Computed values

## Rh2Si (Pnma)
r2SCAN0 results
Rh spin moment: 0.42 μB

## La3S4 (I-43d)
rev-vdW-DF2 results
aggregate shear modulus: 34.8 GPa
polycrystalline Young's modulus E: 91.3 GPa
Poisson coefficient ν in the isotropic approximation: 0.313
elastic tensor component C11: 130 GPa
elastic tensor component C12: 57.5 GPa
elastic tensor component C13: 57.5 GPa

## double perovskite Cs2TlAgBr6
HSEsol results
calculated bandgap: 0.00 eV
observed: band gap 0.95 eV

## samarium niobate (C2/c)
PBE+D3 results
optical dielectric constant: 4.78

## kesterite copper zinc germanium sulfide (I-4), using the r²SCAN-relaxed structure
HISS results
calculated minimum direct band gap: 2.45 eV
observed: band gap 2.25 eV (single crystal, spectroscopic ellipsometry at room temperature)

## chalcopyrite copper indium telluride
optB86b-vdW results
length of lattice vector a: 6.244 Å
c-axis lattice parameter: 12.535 Å
observed: a = 6.18, c = 12.39 Å (polycrystal, 300 K, X-ray diffraction)

## KF (Fm-3m)
vdW-DF3-opt2 results
elastic tensor component C33: 77.1 GPa
elastic tensor component C44: 13.0 GPa
elastic tensor component C66: 13.0 GPa
observed: C44 12.5 GPa (cubic, single crystal, 298 K)

## cobalt antimonate (P4_2/mnm)
r2SCAN, corrected for spin-orbit coupling results
calculated bandgap: 0.11 eV
observed: optical gap 1.82 eV (powder, UV-visible spectroscopy)